DFT results

Crystal; Space group; System; Theory; Remark; Result; measured
GeS2; P4_2/nmc, tetragonal; +1% uniaxial strain parallel to [001]; HSE06+D3; -; calculated lowest direct band-gap energy E_dir 2.654 eV; -
SO2; Aea2, orthorhombic; under 0.5 GPa pressure; evGW@r2SCAN; -; calculated lowest direct band-gap energy E_dir 8.610 eV; -
ZnIn2GeO6; R3, rhombohedral; -2.4% uniaxial strain parallel to [0001]; HSE; -; "calculated lowest direct band-gap energy E_dir 3.443 eV; strain energy 4.004 meV/atom; uniaxial stress σ (positive in tension) -4.449 GPa"; -
Li2MgBr4; Cmmm, orthorhombic; -; DFT-LDA; -; calculated lowest direct band-gap energy E_dir 4.467 eV; -
BaPdO3; P6_3mc, hexagonal; -; r2SCANh; -; calculated lowest direct band-gap energy E_dir 3.137 eV; -
MgCdZn4O6; P3; -1.5% biaxial strain in the (0001) plane; vdW-DF-C09; -; calculated lowest direct band-gap energy E_dir 0.953 eV; -
K2SF2Cl4; I4/mmm, tetragonal; -; HSE; -; "calculated lowest direct band-gap energy E_dir 3.135 eV; harmonic average of the effective mass of holes over crystal directions 1.606 m_0"; -
C2Cl2FNS; P2_12_12_1, orthorhombic; (001) biaxial strain, ε = +2.4%; HSE06+D3; -; "calculated lowest direct band-gap energy E_dir 5.263 eV; strain energy 0.111 meV/atom; mean in-plane normal stress in the tension-positive convention 0.189 GPa"; -
MgCdZnSnS4; I-4; -; DFT-LDA; -; calculated lowest direct band-gap energy E_dir 1.871 eV; -
alpha-cristobalite GeO2; P4_12_12, tetragonal; shear strain of +2.4% between the [100] and [001] directions; MGGAC; -; calculated lowest direct band-gap energy E_dir 4.771 eV; unstrained GeO2 (rutile, P42/mnm): band gap 4.6 eV (single crystal, spectroscopic ellipsometry)
C6H10N4O; P-1, triclinic; under 1 GPa pressure; PBEsol+D3(BJ); -; calculated lowest direct band-gap energy E_dir 3.852 eV; -
ordered BiAsSe2Te0.25S0.75; Pm, monoclinic; -; HSE06+D3(BJ); -; calculated lowest direct band-gap energy E_dir 0.602 eV; -
BaSrNH; Cm, monoclinic; (010) biaxial strain, ε = +2%; PBEsol+D3(BJ); -; calculated lowest direct band-gap energy E_dir 1.801 eV; -
ordered In0.8Ga0.2P0.8As0.2; I-4m2, tetragonal; -; sX-LDA; -; calculated lowest direct band-gap energy E_dir 0.860 eV; -
C4H11NO2Te; Pmn2_1, orthorhombic; under 6 GPa pressure; M11; -; calculated lowest direct band-gap energy E_dir 8.793 eV; -
Yb2O2S; P-3m1, trigonal; under 3 GPa pressure; r²SCAN; 4f levels left out; calculated lowest direct band-gap energy E_dir 3.700 eV; -
Zn2Ge2Sb3P; C2; -; HISS+SOC; -; calculated lowest direct band-gap energy E_dir 0.952 eV; -
ordered Cd0.75Mg0.25S0.5Te0.5; Pmm2, orthorhombic; (100) biaxial strain, ε = +1.6%; HSE; -; calculated lowest direct band-gap energy E_dir 1.619 eV; -
GeBiSbTe4; Cm, monoclinic; -; HSE; -; calculated lowest direct band-gap energy E_dir 0.549 eV; GeBiSbTe4 (trigonal, R-3m): band gap 0.2 eV
orthorhombic antiperovskite Sr3SiO; -; (001) biaxial strain, ε = -1.2%; HSE; -; calculated lowest direct band-gap energy E_dir 0.813 eV; Sr3SiO (Pnma): optical gap 0.84 eV (from a Tauc plot for a direct gap, at room temperature, by diffuse reflectance, on a pressed powder)
Rb2BaPb2Te4; C2/m, monoclinic; -; HSE; -; calculated lowest direct band-gap energy E_dir 1.302 eV; -
ZrSn2Se6; P-31c, trigonal; keeping the ZrSn2S6 lattice; HSEsol; -; calculated lowest direct band-gap energy E_dir 0.889 eV; -
ordered Mg0.5Cd0.5BeTe2; P3m1, trigonal; -; HSE; -; "calculated lowest direct band-gap energy E_dir 2.381 eV; harmonic average of the effective mass of holes over crystal directions 0.363 m_0"; -
MoO3; Cmcm; -1% uniaxial strain along [100]; MVS; -; calculated lowest direct band-gap energy E_dir 1.359 eV; MoO3 (orthorhombic alpha-MoO3, Pnma): smallest direct gap 3.2 eV (nanostructure, diffuse reflectance spectroscopy)